We ran B1WC on C16H14IN3S2 (space group P1) (at 4.5 GPa) and found that its calculated smallest direct gap is 3.523 eV.
When C10H8Cl2F2N2Pt (space group No. 2) (at a pressure of 1 GPa) is calculated with HISS, the calculated smallest direct gap is 4.276 eV.
When MoB4 (space group No. 71) is calculated with r2SCAN meta-GGA, the density is 5.444 g/cm³, the mean distance to the nearest neighbour is 1.860 Å, the lattice constant a is 2.964 Å, the lattice constant b is 4.974 Å, the lattice constant c is 5.761 Å and the mean distance from the Mo site to its 12 nearest neighbours is 2.280 Å. As measured, MoB4 (hexagonal) has a density of 6.18 g/cm³ (theoretical density).
When Hf2TiO5 (space group No. 36) is calculated with PBEsol+DMFT, the largest lasting moment of a d shell in the paramagnet is 1.879 μB and the largest instantaneous moment of a d shell is 2.032 μB.
When NbIr2Co (space group No. 40) is calculated with rMS-RPBEl, the volume is 13.8 Å³ per atom.
When PbSnO3 (space group Fd-3m) (at 6 GPa) is calculated with OFR2, the calculated band gap is 0.00 eV. In the lab, PbSnO3 (Fd-3m) at ambient pressure shows a band gap of 2.8 eV (powder, UV-vis diffuse reflectance).
We ran PET-OMat-S (machine-learned potential) on V4CrFe3 (space group No. 123) and found that its volume is 12.0 Å³ per atom.
When MnCo (space group No. 166) is calculated with RPA@PBEsol (remark: not the ground state; doubtful: it includes the strain energy of another functional's geometry), the energy of formation is 0.16 eV per atom.
When BaPb2Te3 (space group No. 164) is calculated with vdW-DF2, the mean electron mass is 0.19 electron masses.
We ran HSE06+D3 on AsTe2 (space group No. 12) and found that its calculated band gap is 0.45 eV.
When Pb3Ti2SnO9 (space group No. 8) (uniaxial [001] strain of -1.5%) is calculated with DFT (PBEsol), the volume is 12.7 Å³ per atom.
We ran DFT-LDA on CS2 (space group No. 136) (remark: doubtful) and found that its hole mass (harmonic mean over directions) is 0.969 m_e.
When Ta3Nb4C2N5 (space group No. 160) is calculated with DFT (PBEsol), the energy of formation is -1.04 eV per atom.
We ran PET-MAD-S 1.6 (machine-learned potential) on InAl2B2BiSb4 (space group No. 44) and found that its volume is 25.5 Å³ per atom.
We ran PET-OMAD-S (machine-learned potential) on Cu3NbSe4 (space group No. 121) and found that its volume is 21.1 Å³ per atom.
We ran PBE0 on Rb2SrCaAsP (space group No. 6) and found that its calculated smallest direct gap is 2.638 eV.